Calculated properties

* CdIn2GeO6 [P-6m2]: PBE atomic volume 14 A^3/atom
* intermetallic Co3Ga3Al4 [Im-3m]: PBE atomic volume 15 A^3/atom
* 2H-Si0.5Ge0.5: PBE atomic volume 22 A^3/atom
* TaNbC2 [P2/m]: PET-OMAD-S (machine-learned potential) atomic volume 11 A^3/atom
* intermetallic CoPtNi2 [Pmmm]: PBE atomic volume 12 A^3/atom
* SrCu2Sb2 (strontium copper antimonide) [P-3m1]: MACE-MPA-0 (machine-learned potential) atomic volume 26 A^3/atom
* ordered Sn0.5Ge2.5N4 [Pm], -2.4% equibiaxial strain in (001): r2SCAN atomic volume 13 A^3/atom
* CSi7 [Pmm2], 2 GPa: PBEsol atomic volume 17 A^3/atom
* PbSSe2Sn2 [P-3m1], -3.6% equibiaxial strain in (11-20): PET-OMat-S (machine-learned potential) atomic volume 26 A^3/atom
* Nb3WC2 (niobium tungsten carbide) [Cm]: r2SCAN atomic volume 14 A^3/atom
* ordered Mg0.5Zn0.5HfO3 [R3], -1.6% equibiaxial strain in (0001): r2SCAN atomic volume 11 A^3/atom
* SrCu2O3 [Cmmm], -2.4% biaxial strain in the (010) plane: r2SCAN atomic volume 13 A^3/atom
* NaI [Fm-3m], -0.5% biaxial strain in the (111) plane: PET-OMAD-S+D3(BJ) (machine-learned potential) atomic volume 30 A^3/atom [expt.: unstrained NaI (Fm-3m): volume 33.90 Å³/atom (diffraction)]
* 1T-HfSe2, +1.5% equibiaxial strain in (0001): PET-OMat-S+D3(BJ) (machine-learned potential) atomic volume 25 A^3/atom
* intermetallic AgNiCu2 [Cm]: SevenNet-0 (machine-learned potential) atomic volume 13 A^3/atom
* Ge2N2O [Cmc21], uniaxial [001] strain of -0.5%: PBEsol atomic volume 14 A^3/atom [expt.: unstrained Ge2N2O (Cmc21): volume 13.68 Å³/atom (diffraction)]
* NbAlAs2 (niobium aluminum arsenide) [P3m1], 12 GPa: PBEsol atomic volume 18 A^3/atom
* YTaO4 (yttrium tantalum oxide) [P-4m2]: SevenNet-l3i5 (machine-learned potential) atomic volume 12 A^3/atom [expt.: YTaO4 (P2/c): volume 12.22 Å³/atom (diffraction)]
* NaCoAs3O9 [Cc]: PBE+U atomic volume 15 A^3/atom
* AuI (gold iodide) [P42/ncm]: PET-MAD-S 1.6+D3(BJ) (machine-learned potential) atomic volume 32 A^3/atom [expt.: volume 32.48 Å³/atom (diffraction)]
* Ba2ErNi4O8 (barium erbium nickel oxide) [Cmmm]: PBE+U atomic volume 14 A^3/atom
* Hf2NbTi2C5 (hafnium niobium titanium carbide) [R3m], -0.75% equibiaxial strain in (0001): MACE-MPA-0 (machine-learned potential) atomic volume 11 A^3/atom
* SnGe3O8 [Immm], -1.2% uniaxial strain along [010]: PET-OMAD-S (machine-learned potential) atomic volume 10 A^3/atom
* Ga2In4PSb5 [P3m1]: PET-OMAD-S (machine-learned potential) atomic volume 31 A^3/atom